According to BEEF-vdW, antifluorite Rb2O (Fm-3m) has a calculated smallest direct band-gap energy Eg,dir of 1.75 eV.

At the hybrid DFT (HSE06) level, CuSe₃Br (Pmna) shows a ΔHf of -0.23 eV per atom.

At the PBE+D3 level, HoIr (Pm-3m) (remark: 4f moments left out) shows a magnetic moment per atom of 0.00 μB per atom.

According to optB86b-vdW, cadmium silicon phosphide (I-42d) has a C33 of 103 GPa, a C44 of 52.8 GPa and a C66 of 49.9 GPa.

At the HSE06 with spin-orbit coupling level, Tl₃CuNb₂Se₁₂ (P2₁/c) (geometry from r2SCAN plus rVV10 nonlocal correlation) shows a calculated smallest direct band-gap energy Eg,dir of 1.62 eV.

Experiment gives Cs2HgSn3S8 (P212121) a volume of 30.25 Å³/atom (293 K, diffraction). At the DFT (PBEsol) level, Cs2HgSn3S8 (P212121) shows an atomic volume of 30.4 Å³/atom.

When RbCl (Fm-3m) is measured, the band gap is 8.2 eV (rocksalt, 80 K, direct, Γ15(3/2)-Γ1 interband threshold, optical absorption). At the LC-ωPBE level, rock-salt RbCl (Fm-3m) (on the r2SCAN+rVV10 structure) shows a calculated VBM–CBM gap of 11.72 eV.

Measurements on Ba2ZrS4 (I4/mmm) find a = 4.854, c = 15.911 Å (single crystal, 100 K, single-crystal X-ray diffraction). At the r²SCAN+D3 level, Ruddlesden-Popper Ba₂ZrS₄ shows a lattice parameter a of 4.958 Å and a c-axis length of 15.750 Å.

According to optB86b-vdW, cesium manganese bromide (P6₃/mmc) has a bulk modulus K of 18 GPa.

As measured, YbPO4 (I41/amd) has a volume of 11.52 Å³/atom (diffraction). According to BEEF-vdW, xenotime ytterbium phosphate has an atomic volume of 12.3 Å³/atom.

Experimentally, ZnCO3 (R-3c) has a = 4.646, c = 15.002 Å (single crystal, single-crystal X-ray diffraction). At the DFT (PBE) level, smithsonite (zinc carbonate) shows a c-axis length of 15.265 Å.

Measurements on Nb3Pb (Pm-3n) find a volume of 18.96 Å³/atom (diffraction). At the optB86b-vdW level, A15 Nb3Pb (Pm-3n) shows an atomic volume of 19.0 Å³/atom.

According to B3LYP, orthorhombic dicobalt silicide has a spin moment per Co atom of 1.45 Bohr magnetons.

According to MS2, hexagonal lutetium manganite (P6₃cm) (remark: in its own antiferromagnetic order) has a magnetic moment per atom of 0.00 μB per atom.

Experimentally, VCo3 (P63/mmc) has a = 5.032, c = 12.27 Å (diffraction). At the DFT (LDA) level, VCo₃ (P6₃/mmc) shows a lattice parameter a of 4.862 Å and a c-axis length of 11.849 Å.

As measured, BaMn2P2 (I4/mmm) has a Debye temperature of 348 K (ThCr2Si2-type tetragonal, single crystal, calorimetric, low-temperature heat capacity). At the PBE+D3 level, BaMn₂P₂ (I4/mmm) shows a longitudinal sound speed of 5.33 km s⁻¹, a vT of 3.02 km s⁻¹ and a Debye temperature TD of 377 K.